First-principles data

Task: estimate the r²SCANh result for MgNi4O8 in R-3m, no. 166.
Answer: calculated E_g 1.44 eV

Q: What does r²SCAN+rVV10 give for Cd2MnTe3 in P3m1?
A: The calculated E_g is 1.57 eV.

Q: What does r²SCANh give for ZnSnO2 in C2/m, no. 12?
A: The calculated E_g is 2.48 eV.

Task: estimate the HSE06 hybrid DFT result for Sr3MgTa2O9 in P-3m1.
Answer: calculated E_g 4.87 eV

Task: estimate the r²SCAN+rVV10 result for NiZr2Te4 in Cm, no. 8.
Answer: calculated E_g 0.00 eV

Q: What does HSE06 hybrid DFT give for Si2BP in Cc?
A: The calculated E_g is 0.79 eV.

Q: What does r2SCAN meta-GGA give for B19 MoIr?
A: The calculated E_g is 0.00 eV.
In the lab, it shows a band gap of 0 eV (a metal, no gap).

Task: estimate the HSE06 hybrid DFT result for Cs2NaSb in Cmcm.
Answer: calculated E_g 1.01 eV

Task: estimate the r2SCAN meta-GGA result for NdEuMn4Ge4 in P4/mmm, no. 123 (remark: 4f levels left out).
Answer: calculated E_g 0.00 eV

Q: What does r2SCAN meta-GGA give for Ta2Co21B6 in Fm-3m, no. 225?
A: The calculated E_g is 0.00 eV.

Q: What does HSE06 hybrid DFT give for MgCN2 in R-3m, no. 166?
A: The calculated E_g is 5.05 eV.

Q: What does r2SCAN meta-GGA give for MnFe8 in I4/mmm, no. 139?
A: The calculated E_g is 0.00 eV.

Task: estimate the HSE06 hybrid DFT result for Zn3MnS4 in I-42m, no. 121.
Answer: calculated E_g 3.32 eV

Task: estimate the HSE06 hybrid DFT result for Li5InCl8 in Cmmm.
Answer: calculated E_g 5.26 eV

Task: estimate the HSE06 hybrid DFT result for antifluorite K2O in Fm-3m.
Answer: calculated E_g 3.15 eV

Q: What does r2SCAN meta-GGA give for Mo2Ni3Ge in P63/mmc (no spin)?
A: The calculated E_g is 0.00 eV.

Task: estimate the HSE06 hybrid DFT result for rhombohedral In2O3.
Answer: calculated E_g 2.80 eV
Measurements on it find a band gap of 3.0 eV (corundum type, approximate).

Task: estimate the HSE06 hybrid DFT result for Li8Bi2Te in I4/mmm.
Answer: calculated E_g 1.22 eV

Q: What does HSE06 hybrid DFT give for Suzuki-type Li6MgBr8 in Fm-3m, no. 225?
A: The calculated E_g is 5.98 eV.

Task: estimate the HSE06+D3 result for defect chalcopyrite CdIn2Te4 in I-4, no. 82.
Answer: calculated E_g 1.72 eV
Experimentally, it has a band gap of 1.26 eV.

Q: What does HSE06 hybrid DFT give for Sr2(O2)F2 in C2/m?
A: The calculated E_g is 5.03 eV.

Q: What does HSE06 hybrid DFT give for RbOH in Cmc2_1, no. 36?
A: The calculated E_g is 5.32 eV.

Task: estimate the DD-RSH-CAM with spin-orbit coupling result for Lu4Zr3O12 in P-1, no. 2.
Answer: calculated E_g 7.11 eV

Q: What does r2SCAN meta-GGA give for KCu4P2 in R-3m, no. 166 (without spin polarization)?
A: The calculated E_g is 0.00 eV.

Q: What does HSE06 hybrid DFT give for ordered Ba0.5Sr0.5Al2O4 in P2_1, no. 4?
A: The calculated E_g is 5.96 eV.

Task: estimate the DD-r²SCANH with spin-orbit coupling result for Al5Sb3Te3 in Pmm2, no. 25.
Answer: calculated E_g 1.69 eV

Q: What does HSE06+D3 give for C18H10O3NSF5 in P21?
A: The calculated E_g is 4.11 eV.

Task: estimate the r2SCAN meta-GGA result for Ca2Ta5O9 in P4/mmm.
Answer: calculated E_g 0.00 eV

Q: What does HSE06 hybrid DFT give for L21 ScAg2In?
A: The calculated E_g is 0.00 eV.

Q: What does r2SCAN meta-GGA give for MgNbH4 in P4/mmm, no. 123?
A: The calculated E_g is 0.00 eV.

Task: estimate the HSE06 hybrid DFT result for Ag2CdGeTe2Se2 in C2, no. 5.
Answer: calculated E_g 0.80 eV

Task: estimate the HSE06 hybrid DFT result for Ag4HgGe2S7 in Cc, no. 9.
Answer: calculated E_g 1.63 eV